DFT results

formula  space group  case  method  remark  highest zone-center phonon [cm-1]  measured
WZ AlAs  -  -  CHGNet 0.3.0 (machine-learned potential)  without LO-TO splitting  208  AlAs (zinc blende, F-43m): highest zone-centre phonon = 363 cm⁻¹ (Raman)
KNaH₂ (potassium sodium hydride)  No. 123  -  BLYP+D3(BJ)  without LO-TO splitting  915  -
InGaO3  R3c  -0.8% uniaxial strain along [11-20]  SevenNet-l3i5 (machine-learned potential)  without LO-TO splitting  607  -
Mg₃ZnSe₄ (magnesium zinc selenide)  No. 65  -  r²SCAN  without LO-TO splitting  321  -
tetrataenite (FeNi)  -  +2% (001) biaxial strain  GGA-PBEsol  without LO-TO splitting  298  -
HfGe  F-43m  -  GGA-PBEsol  without LO-TO splitting  206  -
SiO₂  No. 152  +3.6% (0001) biaxial strain  r²SCAN  without LO-TO splitting  1171  unstrained SiO2 (P3221): highest zone-centre phonon = 1157 cm⁻¹ (1.5 K, infrared reflectivity fit)
Sc₂PbSnO₆ (scandium lead tin oxide)  No. 123  -  MACE-MPA-0 (machine-learned potential)  without LO-TO splitting  660  -
cubic perovskite KSnI₃  -  -  GGA-PBEsol  doubtful: the k-mesh, or the interpolation on it, may be too coarse; without LO-TO splitting  52  -
Mg₃ZnO₄ (magnesium zinc oxide)  No. 44  -1% strain applied along the [100] axis  GGA-PBE  without LO-TO splitting  545  -
B₂PN  No. 115  -1.6% (001) biaxial strain  GGA-PBEsol  without LO-TO splitting  927  -
Cd2SSe  P63mc  -  Stillinger-Weber (force field)  without LO-TO splitting  363  -
WMoS₄ (tungsten molybdenum sulfide)  No. 187  -  LDA  without LO-TO splitting  473  -
intermetallic NaSn₃  No. 221  -  GGA-PBEsol  without LO-TO splitting  173  -
InAlSb₂ (indium aluminum antimonide)  No. 156  +2.4% biaxial strain in (0001), no Poisson relaxation  SevenNet-0 (machine-learned potential)  without LO-TO splitting  253  -
zinc-blende CdTe  F-43m  -0.5% biaxial strain in the (110) plane  Stillinger-Weber (force field)  without LO-TO splitting  171  unstrained CdTe (F-43m): highest zone-centre phonon = 141 cm⁻¹ (Raman scattering)
Al2GaNSb2  P3m1  -  PET-OMat-S (machine-learned potential)  without LO-TO splitting  684  -
CHf₂O₆  No. 21  -  MACE-MPA-0 (machine-learned potential)  without LO-TO splitting  995  -
TiGeO₄  No. 216  lattice parameters set to SiGeO₄ values  GGA-PBEsol  without LO-TO splitting  1322  -
WSSe  -  two-dimensional crystal, uniaxial strain of +1% in the sheet plane, transverse to the shortest primitive vector  Stillinger-Weber (force field)  without LO-TO splitting  461  -
Zn5HgSe2Te4  P3m1  -  Stillinger-Weber (force field)  without LO-TO splitting  307  -
Pb2TiMnO6  P4/mmm  -  MACE-MPA-0 (machine-learned potential)  without LO-TO splitting  605  -
InGa2AlSe4  P3m1  -  PET-MAD-S 1.6+D3(BJ) (machine-learned potential)  without LO-TO splitting  400  -
In5GaN6  R3  -  SevenNet-l3i5 (machine-learned potential)  without LO-TO splitting  568  -
fluorite-type CuAl₂  -  -  GGA-PBEsol  without LO-TO splitting  287  -
La₄N₂Se₃  No. 58  lattice parameters set to La₄N₂S₃ values  GGA-PBE  without LO-TO splitting  510  -
Ca₂Zn₃Se₂Te₃  No. 160  -  GGA-PBE  without LO-TO splitting  253  -
Mg₄Zn₃O₇ (magnesium zinc oxide)  No. 166  -  SevenNet-0 (machine-learned potential)  without LO-TO splitting  589  -
CaAgAs (calcium silver arsenide)  No. 189  -  PBE+D3(BJ)  without LO-TO splitting  244  -
intermetallic SnBi  No. 119  +2.4% (100) biaxial strain  GGA-PBE  without LO-TO splitting  81  -
CdHgS₂ (cadmium mercury sulfide)  No. 160  -  GGA-PBE  without LO-TO splitting  275  -
Mg2GeZnO4  P4mm  -  GGA-PBEsol  without LO-TO splitting  564  -